Calculated properties

At the r2SCAN meta-GGA level, pyrochlore Sn$_{2}$Er$_{2}$O$_{7}$ shows a compression modulus of 190 GPa. In experiments on it, the bulk modulus is 193.5 GPa (powder, ultrasonic resonance).
According to r2SCAN meta-GGA, Ti3Se4 (P63/m) has a ρ of 5.00 g/cm³, an energy above the convex hull of competing phases of -31 meV/atom, a cohesive energy E$_{c}$ of 4.82 eV per atom and a total DOS at the Fermi energy of 0.38 per eV per atom.
According to r2SCAN+rVV10, AgZnInTe3 (I-42d) has a V/N of 31.6 Å³/atom.
At the r2SCAN meta-GGA level, monoclinic Ti$_{6}$C$_{5}$ (C2/m) shows a formation energy of -0.99 eV per atom.
According to r2SCAN meta-GGA, orthorhombic Fe$_{2}$La$_{2}$Te$_{5}$ (Cmc2$_{1}$) has a V/N of 28.6 Å³/atom.
At the r2SCAN meta-GGA level, cubic Nb$_{3}$Sb (Pm$\bar{3}$n) shows a √⟨v_F²⟩ of 3.49 10⁵ m/s, a Drude plasma frequency for E ∥ a of 2.37 eV, a b-axis plasma energy ħω_p of 2.37 eV and an ω$_{p}$,c of 2.37 eV.
At the r2SCAN meta-GGA level, La2N2S (C2/c) shows a formation energy of -1.79 eV per atom.
According to r2SCAN+U, orthorhombic Cr$_{2}$LaCaO$_{6}$ (Pmn2$_{1}$) has a formation energy of -2.92 eV per atom.
At the r2SCAN+rVV10 level, In3AsS3 (R3m) shows a formation energy of -0.28 eV per atom.
According to r2SCAN+rVV10, DyVO4 (I41/amd) has a compression modulus of 151 GPa. Experimentally, it has a bulk modulus of 140 GPa (from the elastic constants).
At the r2SCAN+U level, tetragonal Ni$_{2}$Gd$_{2}$O$_{5}$ (P4/mmm) shows a total magnetic moment per atom of 0.00 μB per atom.
According to r2SCAN+rVV10, K2PbO2 (P-1) has a formation energy of -1.44 eV per atom.
At the an optimally tuned hybrid level, rhombohedral Al$_{3}$O$_{7}$P (R3m) shows a computed band-gap energy of 9.37 eV.
According to strained cells' stresses (r2SCAN+rVV10), stannite-type InZn$_{2}$CuSe$_{4}$ has a longitudinal elastic constant c$_{l}$ (input to AMSET) of 101 GPa.
At the an optimally tuned hybrid with spin-orbit coupling level, BiCdO2Cl (P21/m) shows a computed band-gap energy of 4.52 eV.
At the Boltzmann equation in r2SCAN+rVV10 level, SrCu3Se3 (R-3) (remark: without scattering by electrons; metallic, and in good metals electrons carry most of the heat; the lattice part leaves out scattering by electrons, so may be too high) shows a max/min LTC anisotropy at 300 K (DFT-r2SCAN + BTE) of 1.22, a lowest directional κ$_{L}$ at 300 K (r2SCAN, phonon BTE) of 1.03 W/m-K and an orientation-averaged phonon thermal conductivity at 300 K from r²SCAN Boltzmann transport calculations of 1.18 W/m-K.
At the r2SCAN meta-GGA level, the hexagonal Pd$_{5}$La (11$\bar{2}$1) surface (P6/mmm) shows an electron work function of 4.31 eV.
According to r2SCAN meta-GGA, Cu2HgSnS4 (I-42m) has a compression modulus of 71 GPa.
According to r2SCAN+rVV10, monoclinic Ga$_{2}$Ag$_{2}$Te$_{3}$S (C2) has a rigidity modulus of 17 GPa and an elastic modulus of 46 GPa.
At the HSE06 hybrid DFT level, tavorite-type LiCrPO$_{4}$F shows a computed direct band gap of 4.32 eV.
According to DD-RSH-CAM with spin-orbit coupling, orthorhombic ordered Bi$_{2}$Se$_{1.5}$S$_{1.5}$ (Pmc2$_{1}$) has a computed band-gap energy of 1.13 eV.
According to r2SCAN+rVV10, GaAlSb2 (P-4m2) has an a-axis lattice thermal conductivity at 300 K (r2SCAN, phonon BTE) of 43.34 W/m-K, a κ$_{L}$ along b at 300 K (r2SCAN, phonon BTE) of 43.34 W/m-K, a κ$_{L}$ along c at 300 K (r2SCAN-BTE) of 38.91 W/m-K, a Λ at κ$_{cum}$/κ$_{L}$ = 0.5 (r2SCAN phonon BTE, 300 K) of 1089.8 nm, a lattice contribution to the thermal conductivity at 300 K (directional average, single isotope per element, r2SCAN + BTE) of 42.79 W/m-K and a four-phonon scattering rate of heat-carrying phonons normalized to their total rate at 300 K (Boltzmann equation, r2SCAN functional) of 21.0 %.
According to r2SCAN+U, orthorhombic Cr$_{2}$O$_{5}$P (Pnma) has a compression modulus of 157 GPa.
According to derived from displacements and Berry phases for the dielectric response (r2SCAN+U), trirutile CoSb$_{2}$O$_{6}$ has a wavenumber of the lowest infrared-active vibration of 213 cm⁻¹.